Simulation summary

Q: What does MACE-MPA-0 (machine-learned potential) give for ScIr$_6$AsP$_3$ [P-6]?
A: The ΔE$_f$ is -0.51 eV/atom.

Q: What does DFT (PBE) give for AuCuSn2 [P-3m1] (remark: doubtful: it includes the strain energy of another functional's geometry)?
A: The ΔE$_f$ is -0.11 eV/atom.

Task: estimate the PET-OMAD-S (machine-learned potential) result for ordered Sn$_{0.25}$Ge$_{0.75}$Se [C2/m].
Answer: ΔE$_f$ -0.28 eV/atom

Task: estimate the r2SCAN meta-GGA result for barium carbide [P6/mmm] (remark: doubtful).
Answer: ΔE$_f$ 1.23 eV/atom
Experiment gives BaC2 (I4/mmm) a formation enthalpy of -18 kcal/mol (298 K).

Q: What does SevenNet-l3i5 (machine-learned potential) give for OsFe$_3$B$_8$ [Amm2]?
A: The ΔE$_f$ is -0.23 eV/atom.

Q: What does PBE+D3(BJ) give for VWS2Se2 [P3m1, trigonal]?
A: The ΔE$_f$ is -0.80 eV/atom.

Task: estimate the PET-MAD-S 1.6 (machine-learned potential) result for GeSn$_4$S$_2$Te$_3$ [I4mm].
Answer: ΔE$_f$ -0.24 eV/atom

Task: estimate the SCAN result for AgAuBr$_2$ [R-3m] (remark: doubtful: it includes the strain energy of another functional's geometry).
Answer: ΔE$_f$ -0.15 eV/atom

Task: estimate the rev-vdW-DF2 result for WHfS$_2$Te$_2$ [P-6m2].
Answer: ΔE$_f$ -0.79 eV/atom

Q: What does DFT (PBEsol) give for KLaHf$_2$O$_6$ [Amm2]?
A: The ΔE$_f$ is -3.40 eV/atom.

Q: What does DFT-LDA give for BeZnSeTe [R3m] (remark: doubtful: it includes the strain energy of another functional's geometry)?
A: The ΔE$_f$ is -0.44 eV/atom.

Q: What does SevenNet-l3i5 (machine-learned potential) give for ordered NiGe$_{0.5}$Si$_{0.5}$ [P2$_1$]?
A: The ΔE$_f$ is -0.31 eV/atom.

Q: What does DFT (PBE) give for InCuSc$_2$O$_4$ [P-6m2]?
A: The ΔE$_f$ is -2.40 eV/atom.

Task: estimate the PET-MAD-S 1.6+D3(BJ) (machine-learned potential) result for tin disulfide [Fd-3m].
Answer: ΔE$_f$ -0.60 eV/atom
As measured, SnS2 (P-3m1) has a formation enthalpy of -154 kJ/mol (298 K).

Q: What does DFT (PBEsol) give for fergusonite yttrium tantalate [C2/c]?
A: The ΔE$_f$ is -3.37 eV/atom.
As measured, it has a formation enthalpy of -2067 kJ/mol, or -3.571 eV/atom (powder, 298 K, oxide melt solution calorimetry).

Task: estimate the DFT (PBE) result for Ge2SbGaTe5 [P3m1] (remark: doubtful: it includes the strain energy of another functional's geometry).
Answer: ΔE$_f$ -0.11 eV/atom

Task: estimate the r2SCAN meta-GGA result for ordered GaP$_{0.25}$As$_{0.75}$ [P3m1] (remark: doubtful: it includes the strain energy of another functional's geometry).
Answer: ΔE$_f$ -0.45 eV/atom

Q: What does PET-OMAD-S (machine-learned potential) give for rock-salt GeSe [Fm-3m] (remark: doubtful: it includes the strain energy of another functional's geometry)?
A: The ΔE$_f$ is -0.24 eV/atom.
Experiment gives GeSe (Pnma) a formation enthalpy of -50.3 kJ/mol (298.15 K, fluorine combustion calorimetry).

Task: estimate the rev-vdW-DF2 result for SnPt$_2$S$_6$ [P-3m1].
Answer: ΔE$_f$ -0.52 eV/atom

Task: estimate the PET-OMat-S (machine-learned potential) result for ZrSi$_5$N$_8$ [I-4].
Answer: ΔE$_f$ -1.02 eV/atom

Task: estimate the PET-MAD-S 1.6 (machine-learned potential) result for GaAl$_3$In$_2$N$_6$ [P3m1].
Answer: ΔE$_f$ -0.88 eV/atom

Task: estimate the SevenNet-l3i5 (machine-learned potential) result for Sn$_2$CuO$_3$ [P4/nmm] (remark: doubtful: it includes the strain energy of another functional's geometry).
Answer: ΔE$_f$ -1.01 eV/atom

Task: estimate the SevenNet-l3i5 (machine-learned potential) result for Co$_2$PtNi$_5$ [P4/mmm].
Answer: ΔE$_f$ -0.02 eV/atom

Q: What does r2SCAN+rVV10 give for TaNbCN [Pm] (remark: doubtful: it includes the strain energy of another functional's geometry)?
A: The ΔE$_f$ is -0.52 eV/atom.

Q: What does DFT-LDA give for TaMoS$_2$Se$_2$ [P-6m2] (remark: doubtful: it includes the strain energy of another functional's geometry)?
A: The ΔE$_f$ is -0.98 eV/atom.

Q: What does LAK give for VMoN2 [P3m1] (remark: doubtful: it includes the strain energy of another functional's geometry)?
A: The ΔE$_f$ is -0.80 eV/atom.

Task: estimate the PBE+U result for Cu2Fe2O3 [I41/amd].
Answer: ΔE$_f$ -1.08 eV/atom

Q: What does r2SCAN+D3(BJ) give for alpha-quartz silica?
A: The ΔE$_f$ is -3.04 eV/atom.
Measurements on it find a formation enthalpy of -911 kJ/mol (α quartz, 298.15 K).

Task: estimate the r2SCAN+rVV10 result for ordered Ti$_{0.5}$Hf$_{0.5}$Ge [P-6m2] (remark: doubtful: it includes the strain energy of another functional's geometry).
Answer: ΔE$_f$ -0.41 eV/atom

Task: estimate the PET-OMat-S (machine-learned potential) result for Ir$_2$Ni$_2$GeSi [P3m1].
Answer: ΔE$_f$ -0.29 eV/atom

Q: What does DFT (PBE) give for Fe$_2$Pt$_3$PdNi$_2$ [Pmm2] (remark: doubtful: it includes the strain energy of another functional's geometry)?
A: The ΔE$_f$ is -0.15 eV/atom.

Task: estimate the r2SCAN+rVV10 result for PZT 50/50 [Amm2] (remark: doubtful: it includes the strain energy of another functional's geometry).
Answer: ΔE$_f$ -2.72 eV/atom